DFT results

rhombohedral graphite (C), under biaxial strain of -2% in the (0001) plane
functional: GFN1-xTB (tight binding)
energy relative to the unstrained structure: 34.06 meV per atom
avg. in-plane stress (+ = tension): -33.34 GPa

CoAu₂CuSn₄ (P2/m)
functional: DFT (r2SCAN)
volume: 19.9 A^3/atom

CdZnSSe (R3m)
functional: HSE06@PBE
computed band gap Eg: 2.14 eV
experimental value: Cd0.5Zn0.5S0.5Se0.5 (wurtzite, P63mc): band gap 2.43 eV (film, 300 K, optical transmission)

GeSi₅C₅Sn (P3m1), under biaxial strain of +1% in the (0001) plane
functional: DFT-PBE
(0001) out-of-plane strain: -0.525 %

InGa3Al2P6 (P3m1)
functional: revPBE+D3(BJ)
hole effective mass mh* harmonically averaged over directions: 0.354 m0

NaClF₂ (R3̄m)
functional: PBE0@PBE
computed band gap Eg: 5.54 eV

L12 Pt₃In (Pm3̄m)
functional: AM05
remark: without LO-TO splitting
highest optical phonon frequency at Γ: 191 1/cm

Nb2MoSi6 (Immm)
functional: PET-OMat-S (machine-learned potential)
polycrystalline shear modulus in the Voigt-Reuss-Hill approximation: 131.3 GPa
VRH-averaged elastic modulus E: 315.0 GPa
Hill-averaged Poisson ratio: 0.199
longitudinal acoustic velocity (polycrystalline average): 7.793 km s⁻¹
transverse elastic wave velocity in the polycrystal: 4.776 km s⁻¹
Debye temperature derived from elastic moduli: 644.8 K

InAl₇N₈ (Cm), uniaxial strain ε = +0.8% along [100]
functional: DFT-PBEsol
energy relative to the unstrained structure: 0.603 meV per atom
longitudinal stress in uniaxial tension (+) or compression (−): 2.296 GPa

Cd₂Zn₂S₃Se (R3m)
functional: DFT (r2SCAN)
cell length a: 4.005 angstrom
unit cell dimension c: 80.08 angstrom
theoretical density: 4.755 g/cm^3
⟨dNN⟩: 2.429 angstrom
smallest first-neighbour distance of cadmium: 2.510 angstrom
maximum distance from Cd to its first-shell neighbors: 2.619 angstrom

PtCoB₂ (I4̄m2), under biaxial strain of +1% in the (001) plane
functional: DFT (r2SCAN)
near-Fermi-level density of states (DOS, window half-width ≈ 0.2 eV): 0.254 states/eV per atom

ScAlIn₂N₄ (P2/m), under biaxial strain of +2% in the (001) plane
functional: DFT-PBEsol
volume: 11.5 A^3/atom

rhombohedral BiFeO₃ (R3c)
functional: WC
computed band gap Eg: 0.92 eV

NbWSe₄ (P3̄m1)
functional: rSCAN
near-Fermi-level density of states (DOS, window half-width ≈ 0.4 eV): 0.366 states/eV per atom

α-SnO (P4/nmm)
functional: r2SCAN+rVV10
volume: 17.2 A^3/atom
experimental value: volume 17.46 Å³/atom (diffraction)

Mg₂Mn₃AlSe₈ (R3̄m)
functional: vdW-DF-cx
near-Fermi-level density of states (DOS, window half-width ≈ 0.4 eV): 0.382 states/eV per atom
DOS spin polarization near EF: 59.50 %
maximum spin magnetic moment on a single atom: 3.750 μB

Sr₂ZrSnO₆ (I4/m)
functional: DFT-PBE
remark: without LO-TO splitting
highest optical phonon frequency at Γ: 751 1/cm

Ca2BiTaO6 (I4/m)
functional: HSE06@PBE
computed min. direct gap: 3.574 eV

MgBi₂SnO₆ (Cm)
functional: hybrid DFT (HSE06)
computed band gap Eg: 4.11 eV

KCaF3 (Pm-3m)
functional: GW (G₀W₀@PBE)
computed min. direct gap: 10.04 eV
experimental value: KCaF3 (Pnma): band gap 10.86 eV

GaAlP₂ (Pmn2₁), using the GaAlAs₂ cell parameters
functional: DFT-PBE
⟨dNN⟩: 2.481 angstrom
mean distance d_avg of the 4 nearest atoms from the P site: 2.486 angstrom

LaLuO₃ (P3m1)
functional: DFT (LDA)
volume: 13.9 A^3/atom

anatase TiO₂
functional: DFT (r2SCAN)
remark: doubtful: it includes the strain energy of another functional's geometry
formation energy: -3.37 eV/atom
experimental value: formation enthalpy -939.7 kJ/mol (anatase, 298 K)

2H-Au, [11̄00]–[0001] shear strain: +5.4%
functional: DFT (r2SCAN)
near-Fermi-level density of states (DOS, window half-width ≈ 0.2 eV): 0.286 states/eV per atom
Fermi velocity averaged over the Fermi surface: 13.67 10⁵ m/s
shear stress component: 1.081 GPa

Ta₃W₂C₅ (I4/mmm), under biaxial strain of -1.6% in the (001) plane
functional: PET-OMAD-S (machine-learned potential)
volume: 10.4 A^3/atom

Mn₃OF₅ (P1̄)
functional: DFT-PBE
remark: not the ground state
net magnetization: 1.56 μ_B/atom

In₃Al₃PAs₅ (Cm), uniaxial strain ε = -4.5% along [001]
functional: DFT-PBEsol
cell length a: 18.34 angstrom
length of lattice vector b: 4.144 angstrom
unit cell dimension c: 7.887 angstrom
theoretical density: 4.713 g/cm^3
⟨dNN⟩: 2.466 angstrom
smallest first-neighbour distance of indium: 2.555 angstrom

LuAuSn (F-43m)
functional: DFT-PBE
volume: 24.6 A^3/atom
experimental value: volume 23.58 Å³/atom (diffraction)

hexagonal Gd₂O₃ (P3̄m1), under biaxial strain of -1% in the (0001) plane
functional: LDA (VWN)
maximum spin magnetic moment on a single atom: 6.873 μB

AlB₅N₆ (P6̄m2)
functional: PBE+D3(BJ)
formation energy: -0.73 eV/atom

TaN (P6₃/mmc)
functional: DFT (LDA)
remark: without LO-TO splitting
highest optical phonon frequency at Γ: 694 1/cm

WSSe (P-3m1), +0.75% uniaxial strain along [11-20]
functional: optB88-vdW
volume: 19.9 A^3/atom